Simulation summary

Q: What does BEEF-vdW give for Co₇Cu (Fm3̄m)?
A: The density of states N(E) averaged over approximately EF ± 0.2 eV is 1.216 states/eV per atom, the spin polarisation of the electronic states near the Fermi level is -78.81 %, the polycrystalline shear modulus in the Voigt-Reuss-Hill approximation is 78.76 GPa, the polycrystalline Young's modulus (Hill) is 206.0 GPa, the elastic modulus C11 is 234.1 GPa and the elastic modulus C12 is 151.2 GPa.

Q: What does MACE-MPA-0 (machine-learned potential) give for AuAs₃O₈ (C2/m)?
A: The ΔEf is -1.0 eV per atom.

Q: What does MACE-MPA-0 (machine-learned potential) give for SrNiGa₆ (P4/mmm) (in the CaNiGa₆ lattice)?
A: The polycrystalline shear modulus in the Voigt-Reuss-Hill approximation is 36.98 GPa, the polycrystalline Young's modulus (Hill) is 95.21 GPa, the elastic modulus C11 is 125.1 GPa, the elastic modulus C12 is 39.33 GPa, the elastic modulus C13 is 53.17 GPa and the elastic modulus C33 is 131.7 GPa.

Task: estimate the PBEsol result for α-quartz GeO₂ (uniaxial strain ∥ [0001]: -3%, transverse dimensions constant).
Answer: CBM effective mass 0.40 m0

Q: What does PET-OMat-S (machine-learned potential) give for CsHg2InTe4 (I222)?
A: The lowest optical phonon frequency at Γ (imaginary shown as negative) is 17.30 cm⁻¹.

Task: estimate the PBEsol result for Cu₂AuTe₆ (P3̄1m).
Answer: volume per atom 24 A^3/atom

Task: estimate the PET-OMat-S (machine-learned potential) result for Hf₃Co₃Cu₄ (P3m1).
Answer: bulk modulus B0 112 GPa

Task: estimate the HSEsol result for C₁₀H₈Cl₂CuI₂N₂ (P1̄) (uniaxial strain ∥ [100]: +1.5%, transverse dimensions constant) (remark: doubtful).
Answer: CBM effective mass 2.78 m0

Q: What does HSE06 give for Na₂FeC₅N₆H₄O₃ (Pnnm) ((001) biaxial strain, ε = -2%)?
A: The computed bandgap is 4.0 eV.
As measured, unstrained Na2FeC5N6H4O3 (Pnnm) has an optical gap of 2.5 eV (single crystal, along c, 100 K, polarized absorption).

Task: estimate the SevenNet-l3i5 (machine-learned potential) result for ordered Sn₀.₅Ge₀.₅C₂ (P3̄m1) (remark: without LO-TO splitting).
Answer: top zone-centre optical mode 948 cm⁻¹

Task: estimate the r²SCAN result for Cs₂CaZn₂S₄ (C2/m) (in the Cs₂CaCd₂S₄ lattice).
Answer: polycrystalline shear modulus in the Voigt-Reuss-Hill approximation 12.91 GPa, polycrystalline Young's modulus (Hill) 31.49 GPa, Voigt-Reuss-Hill Poisson ratio ν_VRH 0.219, longitudinal wave speed cL in a polycrystal 3.177 km/s and isotropic aggregate VS 1.905 km/s

Task: estimate the r²SCAN result for rhombohedral LaFeO3 (R-3c) (-1% uniaxial strain along [11-20]).
Answer: density of states N(E) averaged over approximately EF ± 0.2 eV 0.188 states/eV per atom, spin polarisation of the electronic states near the Fermi level -17.41 %, max. atomic spin moment ms 3.903 μB, strain energy per atom 0.835 meV per atom and applied uniaxial stress (σ > 0 for tension) -2.023 GPa
Experiment gives unstrained LaFeO3 (Pnma) an ordered moment of 4.6 μB (for Fe).

Task: estimate the r2SCAN+D3(BJ) result for W₂NbS₆ (P6̄m2).
Answer: ΔEf -1.1 eV per atom

Q: What does HSE06+D3(BJ) give for C₂₀H₂₈Br₂O₄ (P2₁/c) (remark: doubtful: the cell isn't fully relaxed)?
A: The volume per atom is 10 A^3/atom.
In experiments on it, the volume is 9.72 Å³/atom (100 K, diffraction).

Q: What does TASK give for K₃OsS₄ (I4/mmm) (in the Rb₃OsS₄ lattice)?
A: The density of states N(E) averaged over approximately EF ± 0.2 eV is 0.652 states/eV per atom, the spin polarisation of the electronic states near the Fermi level is 61.09 % and the max. atomic spin moment ms is 0.972 μB.

Q: What does HSE06+D3(BJ) give for GeAsSe (Pnna) (+2.25% biaxial strain in the (001) plane, other dimensions held)?
A: The computed bandgap is 2.1 eV.

Task: estimate the HSE06 result for In₂Al₄N₅As (P3m1).
Answer: computed bandgap 0.0 eV

Task: estimate the PET-OMat-S (machine-learned potential) result for SrCaMgAl₇ (P4̄m2).
Answer: ΔEf -0.2 eV per atom

Q: What does HSE06 give for Ca₂AlNS₂ (Cmc2₁)?
A: The computed minimum direct band gap is 4.378 eV and the mh* (harmonic average over directions) is 1.645 m0.

Q: What does rev-vdW-DF2 give for TiCr5Al2 (P-4m2)?
A: The density of states N(E) averaged over approximately EF ± 0.2 eV is 0.780 states/eV per atom.

Q: What does OFR2 give for ordered NiZr₀.₆₂₅Ti₀.₃₇₅ (I4/mmm)?
A: The density of states N(E) averaged over approximately EF ± 0.4 eV is 1.118 states/eV per atom.

Q: What does DD-r2SCANH give for C₆F₄I₂ (P2₁/c) ((001) biaxial strain, ε = +1%)?
A: The computed minimum direct band gap is 5.605 eV.

Task: estimate the r²SCAN result for Mg3Pb4S7 (R-3m) (at 1.5 GPa).
Answer: volume per atom 22 A^3/atom

Q: What does SevenNet-0 (machine-learned potential) give for BaLa₂PdO₅ (P4/mbm) (remark: without LO-TO splitting)?
A: The top zone-centre optical mode is 610 cm⁻¹.

Task: estimate the PBEsol result for InGaPSb (P2221) (+3% biaxial strain in the (001) plane).
Answer: volume per atom 28 A^3/atom

Q: What does EAM (force field) give for TaCo₄Au (F4̄3m) (remark: without LO-TO splitting)?
A: The top zone-centre optical mode is 415 cm⁻¹.

Q: What does r²SCAN give for ordered LaZn₀.₂₅Cd₀.₅Hg₀.₂₅Si (C2) (at p = 3 GPa)?
A: The unit-cell edge length a is 6.121 Å, the lattice parameter b is 15.11 Å, the lattice parameter c is 6.118 Å, the density is 6.803 g/cm^3, the average distance from each atom to its closest neighbor is 2.727 Å and the smallest first-neighbour distance of silicon is 2.379 Å.

Q: What does BEEF-vdW give for Na₂WBr₆ (Fm3̄m)?
A: The ΔEf is -0.9 eV per atom.

Q: What does r2SCAN+D3(BJ) give for C₁₄H₁₂F₁₂I₂N₂ (P1̄) (at p = 6 GPa)?
A: The unit-cell edge length a is 4.671 Å, the lattice parameter b is 8.850 Å, the lattice parameter c is 10.03 Å, the density is 2.950 g/cm^3, the average distance from each atom to its closest neighbor is 1.253 Å and the smallest first-neighbour distance of iodine is 2.148 Å.
Measurements on C14H12F12I2N2 (P-1) find a = 5.241, b = 9.739, c = 10.387 Å (single crystal, 90 K, single-crystal XRD, on the paper's own axes).

Task: estimate the SevenNet-l3i5 (machine-learned potential) result for ordered NaCdGe₀.₅Sn₀.₅ (P6̄m2).
Answer: ΔEf -0.1 eV per atom

Task: estimate the PBEsol result for TiAu₄ (I4/m) (+3% uniaxial deformation along [110]).
Answer: density of states N(E) averaged over approximately EF ± 0.2 eV 0.580 states/eV per atom, strain energy per atom 4.336 meV per atom and applied uniaxial stress (σ > 0 for tension) 2.700 GPa

Task: estimate the PBEsol result for V3CAs (Cmcm).
Answer: volume per atom 12 A^3/atom
Experiment gives V3CAs (Cmcm) a volume of 12.21 Å³/atom (diffraction).